{"compound": "PbSnCl6", "space_group": "R3", "method": "PET-OMat-S+D3(BJ) (machine-learned potential)", "remark": "without LO-TO splitting", "highest zone-center phonon frequency [cm⁻¹]": 286}
{"compound": "half-Heusler ZrNiGe", "space_group": "F-43m", "method": "MACE-MPA-0 (machine-learned potential)", "remark": "without LO-TO splitting", "highest zone-center phonon frequency [cm⁻¹]": 232}
{"compound": "NiPt3Ge2Si2", "space_group": "Pm", "method": "MACE-MPA-0 (machine-learned potential)", "remark": "without LO-TO splitting", "highest zone-center phonon frequency [cm⁻¹]": 391}
{"compound": "Ni4TiSiO8", "space_group": "F-43m", "system": "in the Ni4TiGeO8 lattice", "method": "rigid-ion Morse (force field)", "remark": "without LO-TO splitting", "highest zone-center phonon frequency [cm⁻¹]": 847}
{"compound": "MgCdZnSe3", "space_group": "P3m1", "method": "PBEsol", "remark": "without LO-TO splitting", "highest zone-center phonon frequency [cm⁻¹]": 298}
{"compound": "CsCl-type CsI", "space_group": "Pm-3m", "method": "LDA", "remark": "without LO-TO splitting", "highest zone-center phonon frequency [cm⁻¹]": 73, "measured": "highest zone-centre phonon = 63.71 cm⁻¹ (measured phonon dispersion)"}
{"compound": "NaAgO", "space_group": "F-43m", "system": "(001) biaxial strain, ε∥ = +2%, ε⊥ = 0", "method": "PBEsol", "remark": "without LO-TO splitting", "highest zone-center phonon frequency [cm⁻¹]": 235}
{"compound": "Zr2PtNi", "space_group": "P4/mmm", "method": "PET-OMat-S (machine-learned potential)", "remark": "without LO-TO splitting", "highest zone-center phonon frequency [cm⁻¹]": 215}
{"compound": "AgBiS2", "space_group": "R-3m", "method": "PBEsol", "remark": "without LO-TO splitting", "highest zone-center phonon frequency [cm⁻¹]": 250}
{"compound": "InGaN2", "space_group": "P-4m2", "system": "-0.5% biaxial strain in the (001) plane", "method": "PET-OMAD-S (machine-learned potential)", "remark": "without LO-TO splitting", "highest zone-center phonon frequency [cm⁻¹]": 613}
{"compound": "CsK", "space_group": "Pm-3m", "method": "PET-OMat-S (machine-learned potential)", "remark": "without LO-TO splitting", "highest zone-center phonon frequency [cm⁻¹]": 45}
{"compound": "CdZnS2", "space_group": "P3m1", "system": "-2% biaxial strain parallel to (11-20)", "method": "PET-OMAD-S (machine-learned potential)", "remark": "without LO-TO splitting", "highest zone-center phonon frequency [cm⁻¹]": 333}
{"compound": "NaLiAl2O4", "space_group": "C2/m", "system": "+3.6% shear strain between [001] and [010]", "method": "SevenNet-l3i5+D3(BJ) (machine-learned potential)", "remark": "without LO-TO splitting", "highest zone-center phonon frequency [cm⁻¹]": 690}
{"compound": "MgZn3S2Se2", "space_group": "P3m1", "method": "r²SCAN", "remark": "without LO-TO splitting", "highest zone-center phonon frequency [cm⁻¹]": 380}
{"compound": "Pb2SnTiO6", "space_group": "Fm-3m", "system": "under 3 GPa pressure", "method": "PBEsol", "remark": "without LO-TO splitting", "highest zone-center phonon frequency [cm⁻¹]": 820}
{"compound": "B1 InAs", "system": "(111) biaxial strain, ε∥ = +1.6%, ε⊥ = 0", "method": "LDA", "remark": "without LO-TO splitting", "highest zone-center phonon frequency [cm⁻¹]": 116, "measured": "unstrained InAs (zinc blende, F-43m): highest zone-centre phonon = 218.7 cm⁻¹ (300 K, micro-Raman backscattering)"}